Computed values

- Cu2MgGeSeS3 (space group Cm): Boltzmann equation in r²SCAN Wigner coherence term as a fraction of the total lattice thermal conductivity at room temperature (r2SCAN, Boltzmann transport) 2.60 %, ratio of maximum to minimum directional lattice thermal conductivity at room temperature from the Boltzmann transport equation with the r2SCAN functional 1.13, lattice contribution to the thermal conductivity along the least conducting axis at room temperature, calculated by solving the BTE with the r²SCAN functional 5.08 W/mK, average phonon linewidth-to-frequency ratio at room temperature from the Boltzmann transport equation with r2SCAN 2.91 %, average lattice thermal conductivity at room temperature (r2SCAN) 5.4 W/mK
- SrCaYRuO6 (space group Pc): Boltzmann equation in r²SCAN Wigner coherence term as a fraction of the total lattice thermal conductivity at room temperature (r2SCAN, Boltzmann transport) 18.00 %, average phonon linewidth-to-frequency ratio at room temperature from the Boltzmann transport equation with r2SCAN 2.80 %
- BiGa2Te4 (space group P4/nnc): Boltzmann equation in r²SCAN+rVV10 Wigner coherence term as a fraction of the total lattice thermal conductivity at room temperature (r2SCAN, Boltzmann transport) 5.16 %, ratio of maximum to minimum directional lattice thermal conductivity at room temperature from the Boltzmann transport equation with the r2SCAN functional 1.85, lattice contribution to the thermal conductivity along the least conducting axis at room temperature, calculated by solving the BTE with the r²SCAN functional 1.39 W/mK, average phonon linewidth-to-frequency ratio at room temperature from the Boltzmann transport equation with r2SCAN 1.22 %, BTE-calculated mean phonon thermal conductivity κph at room temperature using the r²SCAN functional 1.79 W/mK, average κ_lat (r2SCAN+vdW, 300 K, grain size 20 nm) 0.670 W/mK
- Be2Si2AsP3 (space group C2): Boltzmann equation in r²SCAN Wigner coherence term as a fraction of the total lattice thermal conductivity at room temperature (r2SCAN, Boltzmann transport) 0.06 %, ratio of maximum to minimum directional lattice thermal conductivity at room temperature from the Boltzmann transport equation with the r2SCAN functional 1.07, lattice contribution to the thermal conductivity along the least conducting axis at room temperature, calculated by solving the BTE with the r²SCAN functional 80.41 W/mK, mean relative phonon linewidth at room temperature (r2SCAN) 0.2 %, BTE-calculated mean phonon thermal conductivity κph at room temperature using the r²SCAN functional 82.42 W/mK
- Ag2Ta4O11 (space group R-3c): Boltzmann equation in r²SCAN Wigner coherence term as a fraction of the total lattice thermal conductivity at room temperature (r2SCAN, Boltzmann transport) 49.05 %, ratio of maximum to minimum directional lattice thermal conductivity at room temperature from the Boltzmann transport equation with the r2SCAN functional 1.51, lattice contribution to the thermal conductivity along the least conducting axis at room temperature, calculated by solving the BTE with the r²SCAN functional 1.32 W/mK, average phonon linewidth-to-frequency ratio at room temperature from the Boltzmann transport equation with r2SCAN 7.37 %, BTE-calculated mean phonon thermal conductivity κph at room temperature using the r²SCAN functional 1.54 W/mK, average lattice thermal conductivity at room temperature for a grain size of 20 nm (r2SCAN) 1.35 W/mK
- MgCd4Se5 (space group I-4): Boltzmann equation in r²SCAN+rVV10 Wigner coherence term as a fraction of the total lattice thermal conductivity at room temperature (r2SCAN, Boltzmann transport) 2.55 %, lattice thermal conductivity anisotropy κ_max/κ_min at room temperature (dispersion-corrected r2SCAN) 1.19, κ_lat along the lowest-conductivity axis (T = 300 K, r2SCAN+rVV10) 3.78 W/mK, mode-averaged phonon linewidth normalized by frequency at room temperature in r2SCAN with van der Waals corrections 2.1 %, BTE-calculated mean phonon thermal conductivity κph at room temperature using the r²SCAN functional 4.26 W/mK
- Bi2Te3 (space group R-3m): Boltzmann equation in r²SCAN+rVV10 (remark: relaxed again to a volume 8% larger than its try's) Wigner coherence term as a fraction of the total lattice thermal conductivity at room temperature (r2SCAN, Boltzmann transport) 5.00 %, ratio of maximum to minimum directional lattice thermal conductivity at room temperature from the Boltzmann transport equation with the r2SCAN functional 2.92, lattice contribution to the thermal conductivity along the least conducting axis at room temperature, calculated by solving the BTE with the r²SCAN functional 0.75 W/mK, average phonon linewidth-to-frequency ratio at room temperature from the Boltzmann transport equation with r2SCAN 2.10 %, average lattice thermal conductivity at room temperature (r2SCAN+rVV10) 1.71 W/mK; vs expt.: thermal conductivity = 2 W/(m K) (300 K)
- monoclinic AlNbO4 (space group C2/m): Boltzmann equation in r²SCAN Wigner coherence term as a fraction of the total lattice thermal conductivity at room temperature (r2SCAN, Boltzmann transport) 2.35 %, ratio of maximum to minimum directional lattice thermal conductivity at room temperature from the Boltzmann transport equation with the r2SCAN functional 1.44, minimum over directions of the r2SCAN lattice thermal conductivity (LTC) at room temperature 14.72 W/mK, average phonon linewidth-to-frequency ratio at room temperature from the Boltzmann transport equation with r2SCAN 1.32 %, BTE-calculated mean phonon thermal conductivity κph at room temperature using the r²SCAN functional 17.06 W/mK; vs expt.: thermal conductivity = 2 W/(m K) (polycrystal, 90.6% dense, 298 K, laser flash with DSC heat capacity)
- BeGeAs2 (space group I-42d): Boltzmann equation in r²SCAN+rVV10 Wigner coherence term as a fraction of the total lattice thermal conductivity at room temperature (r2SCAN, Boltzmann transport) 0.29 %, ratio of maximum to minimum directional lattice thermal conductivity at room temperature from the Boltzmann transport equation with the r2SCAN functional 1.04, lattice contribution to the thermal conductivity along the least conducting axis at room temperature, calculated by solving the BTE with the r²SCAN functional 45.95 W/mK, average phonon linewidth-to-frequency ratio at room temperature from the Boltzmann transport equation with r2SCAN 0.24 %, average lattice thermal conductivity at room temperature (r2SCAN+rVV10) 47.1 W/mK
- GaAlSb2 (space group R3m): Boltzmann equation in r²SCAN+rVV10 Wigner coherence term as a fraction of the total lattice thermal conductivity at room temperature (r2SCAN, Boltzmann transport) 0.13 %, ratio of maximum to minimum directional lattice thermal conductivity at room temperature from the Boltzmann transport equation with the r2SCAN functional 1.08, lattice contribution to the thermal conductivity along the least conducting axis at room temperature, calculated by solving the BTE with the r²SCAN functional 38.12 W/mK, mode-averaged phonon linewidth normalized by frequency at room temperature in r2SCAN with van der Waals corrections 0.4 %, BTE-calculated mean phonon thermal conductivity κph at room temperature using the r²SCAN functional 40.16 W/mK
- ZnGaPS (space group R3m): Boltzmann equation in r²SCAN Wigner coherence term as a fraction of the total lattice thermal conductivity at room temperature (r2SCAN, Boltzmann transport) 0.32 %, ratio of maximum to minimum directional lattice thermal conductivity at room temperature from the Boltzmann transport equation with the r2SCAN functional 1.09, lattice contribution to the thermal conductivity along the least conducting axis at room temperature, calculated by solving the BTE with the r²SCAN functional 30.26 W/mK, average phonon linewidth-to-frequency ratio at room temperature from the Boltzmann transport equation with r2SCAN 1.22 %, BTE-calculated mean phonon thermal conductivity κph at room temperature using the r²SCAN functional 31.21 W/mK
- ZnSc2S4 thiospinel: Boltzmann equation in r²SCAN Wigner coherence term as a fraction of the total lattice thermal conductivity at room temperature (r2SCAN, Boltzmann transport) 3.75 %, ratio of maximum to minimum directional lattice thermal conductivity at room temperature from the Boltzmann transport equation with the r2SCAN functional 1.00, lattice contribution to the thermal conductivity along the least conducting axis at room temperature, calculated by solving the BTE with the r²SCAN functional 9.05 W/mK, average phonon linewidth-to-frequency ratio at room temperature from the Boltzmann transport equation with r2SCAN 1.52 %, average lattice thermal conductivity at room temperature (r2SCAN) 9 W/mK
- CdZnTeS (space group R3m): Boltzmann equation in r²SCAN Wigner coherence term as a fraction of the total lattice thermal conductivity at room temperature (r2SCAN, Boltzmann transport) 4.04 %, ratio of maximum to minimum directional lattice thermal conductivity at room temperature from the Boltzmann transport equation with the r2SCAN functional 1.03, lattice contribution to the thermal conductivity along the least conducting axis at room temperature, calculated by solving the BTE with the r²SCAN functional 2.40 W/mK, average phonon linewidth-to-frequency ratio at room temperature from the Boltzmann transport equation with r2SCAN 7.48 %, average lattice thermal conductivity at room temperature (r2SCAN) 2.42 W/mK
- scheelite-type ScVO4 (space group I4_1/a): Boltzmann equation in r²SCAN Wigner coherence term as a fraction of the total lattice thermal conductivity at room temperature (r2SCAN, Boltzmann transport) 12.68 %, ratio of maximum to minimum directional lattice thermal conductivity at room temperature from the Boltzmann transport equation with the r2SCAN functional 1.46, lattice contribution to the thermal conductivity along the least conducting axis at room temperature, calculated by solving the BTE with the r²SCAN functional 4.17 W/mK, average phonon linewidth-to-frequency ratio at room temperature from the Boltzmann transport equation with r2SCAN 2.52 %, BTE-calculated mean phonon thermal conductivity κph at room temperature using the r²SCAN functional 5.46 W/mK, average lattice thermal conductivity at room temperature for a grain size of 20 nm (r2SCAN) 3.75 W/mK
- CdAl4Sb4S (space group R3m): Boltzmann equation in r²SCAN+rVV10 Wigner coherence term as a fraction of the total lattice thermal conductivity at room temperature (r2SCAN, Boltzmann transport) 0.49 %, ratio of maximum to minimum directional lattice thermal conductivity at room temperature from the Boltzmann transport equation with the r2SCAN functional 1.84, lattice contribution to the thermal conductivity along the least conducting axis at room temperature, calculated by solving the BTE with the r²SCAN functional 8.26 W/mK, average phonon linewidth-to-frequency ratio at room temperature from the Boltzmann transport equation with r2SCAN 0.65 %, BTE-calculated mean phonon thermal conductivity κph at room temperature using the r²SCAN functional 12.87 W/mK
- karrooite (MgTi2O5) (space group Cmcm): Boltzmann equation in r²SCAN Wigner coherence term as a fraction of the total lattice thermal conductivity at room temperature (r2SCAN, Boltzmann transport) 7.19 %, κL,max/κL,min (r2SCAN, 300 K) 1.18, minimum over directions of the r2SCAN lattice thermal conductivity (LTC) at room temperature 9.18 W/mK, mean relative phonon linewidth at room temperature (r2SCAN) 2.9 %, BTE-calculated mean phonon thermal conductivity κph at room temperature using the r²SCAN functional 9.88 W/mK